DFT results

Calculations on Hg3Zn3Se4Te2 (P3m1) (under biaxial strain of +3% in the (0001) plane, other dimensions fixed) with r2SCAN yield a total energy per atom referenced to zero strain of 16.45 meV per atom and an average in-plane stress (tensile positive) of 3.005 GPa.

Calculations on MgCdZn4O6 (P3) with vdW-DF-C09 yield a computed bandgap of 0.98 eV.

Calculations on Sr3PtIn3Sn2 (P-62m) with r2SCAN yield a formation energy from the elements of -0.72 eV/atom.

With v2-sregTM, we obtain for SmFe2C2 (I4/mmm) (under biaxial strain of +1.5% in the (100) plane) a magnetization M of 1.04 μ_B/atom.

With LDA, we obtain for CaCdOS (P63mc) (+1.5% uniaxial strain along [0001]) an orientationally averaged effective hole mass (harmonic average) of 0.487 m_0.

Calculations on SnNi3S4 (P-43m) with PBEsol (remark: without LO-TO splitting) yield a highest-frequency Γ mode without LO–TO splitting of 331 cm^-1.

With r2SCAN, we obtain for BaCu2Se4 (I41/a) a formation energy from the elements of -0.70 eV/atom.

Measurements on C3H12GaN (R3m) at ambient pressure find a volume of 9.78 Å³/atom (150 K, diffraction). With rev-vdW-DF2, we obtain for C3H12GaN (R3m) (pressure: 6 GPa) a volume of 7.1 Å³/atom.